DFT results

compound & space group & case & functional & volume [Å³ per atom] & observed \\
\hline
hexagonal close-packed metallic lead & - & - & DFT (r2SCAN) & 30.9 & volume = 29.31 Å³/atom (diffraction) \\
Hg2Zn3SeTe4 & Imm2 & - & DFT (LDA) & 28.4 & - \\
Ba₂SrTi₃O₉ & Amm2, No. 38 & - & MACE-MPA-0+D3(BJ) (machine-learned potential) & 12.7 & - \\
SnGeSiN₄ & Pm, No. 6 & uniaxial strain ε = -1% along [100] & DFT (PBEsol) & 12.7 & - \\
Si₄Ge₃C & P4̄3m, No. 215 & +3% (001) biaxial strain & DFT (r2SCAN) & 18.7 & - \\
TaCo12Ga3 & P4/mmm & - & DFT (PBE) & 11.7 & - \\
FeCoNi & P3m1 & +1.5% biaxial strain in the (0001) plane & MEAM (force field) & 11.5 & - \\
HfVO₄ & Pmc2₁, No. 26 & uniaxial strain ε = -0.5% along [001] & MACE-MPA-0 (machine-learned potential) & 18.9 & - \\